Calculated properties

Calculations on Rb3Nb2AsSe11 (Cc) with revTPSS yield an E_f of -0.79 eV atom⁻¹.
Calculations on B2 TiRu (Pm-3m) with PET-OMat (a learned potential that was trained on PBE), at its own relaxed structure and not DFT's yield an atomic volume of 14.6 Å^3/atom. In the lab, it shows a volume of 14.47 Å³/atom (diffraction).
Calculations on xenotime YPO4 (I41/amd) with HSE06+D3 yield a highest Γ-point phonon frequency including LO-TO splitting of 1218 cm^-1.
With revTPSS, we obtain for α-sodium molybdate an atomic volume of 13.7 Å^3/atom. Experiment gives it a volume of 13.50 Å³/atom (298 K, diffraction).
With PBE0, we obtain for Ti2SnC MAX phase (P63/mmc) a bulk modulus of 152 GPa. When it is measured, the bulk modulus is 152 GPa (211 MAX phase, hexagonal, powder, 300 K, high-pressure synchrotron XRD in DAC).
Calculations on brownmillerite dicalcium ferrite with r2SCAN+D4 yield a μ_spin(Fe) of 3.74 Bohr magnetons. In the lab, Ca2Fe2O5 (Pnma) shows an ordered moment of 4.5 μB (for Fe, 4.2 K).
With HSE06, we obtain for carlinite (thallous sulfide) an E_f of -0.37 eV atom⁻¹. As measured, Tl2S (anti-CdI2 type) has a formation enthalpy of -97 kJ/mol.
Calculations on tetragonal CsPb2Br5 (geometry optimized at the r²SCAN+rVV10 level) with LC-ωPBE yield a theoretical Eg (direct) of 8.77 eV.
Calculations on calcium magnesium silicide (CaMgSi) (Pnma) with AM05 yield a length of lattice vector a of 7.390 Å, a length of lattice vector b of 4.402 Å and a c-axis lattice parameter of 8.235 Å. In the lab, CaMgSi (Pnma) shows a = 7.441, b = 4.41, c = 8.292 Å (100 K, diffraction, on the paper's own axes).
Calculations on rutile-type manganese difluoride with r²SCAN yield a bulk modulus of 98 GPa. In the lab, it shows a bulk modulus of 89.44 GPa (rutile, 293 K, adiabatic, Hill average of single-crystal constants, pulse ultrasonic).
Calculations on Th3P4-type zirconium(IV) nitride with r2SCANh yield a length of lattice vector a of 6.764 Å. Measurements on it find a = 6.74 Å (cubic (c-Zr3N4)).
With PBEsol, we obtain for rock-salt barium sulphide (Fm-3m) an E_f of -2.15 eV atom⁻¹. As measured, it has a formation enthalpy of -443.5 kJ/mol (NaCl type, 298 K).
With HSE06, we obtain for NaCl-type samarium monotelluride (4f states included as valence states) a length of lattice vector a of 6.643 Å. Measurements on it find a = 6.595 Å (NaCl type).
Calculations on sodium trititanate (Na2Ti3O7) (P21/m) with r2SCAN+D3 yield an atomic volume of 11.9 Å^3/atom. In experiments on Na2Ti3O7 (P21/m), the volume is 12.16 Å³/atom (diffraction).
With PET-OMAD, harmonic, on a structure that the potential relaxed and DFT didn't, we obtain for rubidium chlorate (RbClO3) (R3m) (remark: without LO-TO splitting) a highest optical phonon frequency at Γ of 922 cm^-1.
With r2SCAN+D4, we obtain for orthorhombic vanadium(V) oxide (Pmmn) an atomic volume of 12.5 Å^3/atom. Experiment gives V2O5 (Pmmn) a volume of 12.91 Å³/atom (diffraction).
Calculations on perovskite YTiO3 (Pnma) with SCAN yield a total magnetic moment per atom of 0.20 μB/atom. When it is measured, the saturation moment per atom is 0.166 μB (single crystal).
With PBEsol, we obtain for mullite-type PbAlO(BO3) a length of lattice vector a of 6.960 Å, a length of lattice vector b of 5.757 Å and a c-axis lattice parameter of 8.069 Å. Experimentally, it has a = 6.921, b = 5.713, c = 8.021 Å (diffraction, on the paper's own axes).
With HSE06, we obtain for beta-magnesium molybdate (C2/m) an E_f of -2.32 eV atom⁻¹. In the lab, it shows a formation enthalpy of -2.384 eV/atom (298 K).
Calculations on Nowotny chimney-ladder Mn15Si26 with PBE+D3 yield an E_f of -0.56 eV atom⁻¹.
With r2SCANh, we obtain for CsCu2I3 (Cmcm) an atomic volume of 35.9 Å^3/atom. Measurements on it find a volume of 34.94 Å³/atom (diffraction).
With r2SCAN+D4, we obtain for α-Bi2O2(SeO3) (Aem2) an atomic volume of 15.9 Å^3/atom. Experimentally, it has a volume of 15.91 Å³/atom (293 K, diffraction).
Calculations on tetragonal potassium azide (I4/mcm) with r²SCAN yield a length of lattice vector a of 6.101 Å and a c-axis lattice parameter of 7.015 Å. Measurements on it find a = 6.09, c = 7.06 Å (tetragonal, F5_2).
With revPBE+D3, we obtain for rock-salt LiCl (Fm-3m) a highest Γ-point phonon frequency including LO-TO splitting of 421 cm^-1 and an ωLO(q → 0) of 421 cm^-1. Measurements on LiCl (Fm-3m) find a zone-centre LO phonon of 398 cm⁻¹ (derived from TO frequency and measured dielectric constants, Lyddane-Sachs-Teller relation).
Calculations on barium nickel fluoride (BaNiF4) (Cmc21) with PBE0 yield an atomic volume of 14.8 Å^3/atom. Experiment gives it a volume of 14.59 Å³/atom (296 K, diffraction).
With HSEsol, we obtain for diamond (carbon) an atomic volume of 5.5 Å^3/atom. Measurements on C (Fd-3m) find a volume of 5.67 Å³/atom (303 K, diffraction).
Calculations on Zn2MoO4(SeO3) (P21) with r²SCAN yield a length of lattice vector a of 5.146 Å, a length of lattice vector b of 8.321 Å, a c-axis lattice parameter of 7.228 Å and a lattice angle β of 98.66 degrees.
Calculations on rock-salt nickel(II) oxide with PBEsol yield a length of lattice vector a of 4.120 Å. In the lab, it shows a = 4.173 Å (NaCl type (B1)).
Calculations on Cs2SnP2Se6 (P21/c) with revPBE+D3 yield a length of lattice vector a of 10.196 Å, a length of lattice vector b of 13.145 Å, a c-axis lattice parameter of 10.708 Å and a lattice angle β of 94.74 degrees.
Calculations on pyrite iron(II) disulfide (Pa-3) with PBE+D3 yield an ε(0) of 26.5. In experiments on it, the static permittivity is 26.31 (infrared reflectivity oscillator fit).
Calculations on CuAl2-type iron digermanide (geometry optimized with r2SCAN) with RPA yield an E_f of 0.02 eV atom⁻¹.
Calculations on rock-salt rubidium iodide (geometry optimized at the r²SCAN+rVV10 level) with B3LYP yield a theoretical Eg (direct) of 5.27 eV. In experiments on RbI (Fm-3m), the band gap is 6.1 eV (rocksalt).